Computed values

YAuAs2 (P4/nmm) by GGA-PBEsol => electronic density of states near the Fermi level (within about 0.2 eV) 0.324 states/eV per atom
HgIn2Te4 (Fmm2, orthorhombic) by r²SCAN => mean atomic volume 36.0 A^3/atom [lab value: HgIn2Te4 (I-4): volume 33.81 Å³/atom (diffraction)]
NbPI (P-6m2, hexagonal) by rev-vdW-DF2 => density 5.517 g/cm3, mean distance to the closest neighbouring atom 2.649 Å, unit-cell edge length a 3.715 Å, c lattice constant 12.63 Å, average of the 6 shortest interatomic distances from the Nb site 2.670 Å
Nd2Li3Ag (R-3m), +3% uniaxial strain along [0001] by r²SCAN => electronic density of states near the Fermi level (within about 0.2 eV) 1.423 states/eV per atom, spin polarisation near the Fermi level 75.51 %, largest atomic spin magnetic moment 3.272 Bohr magnetons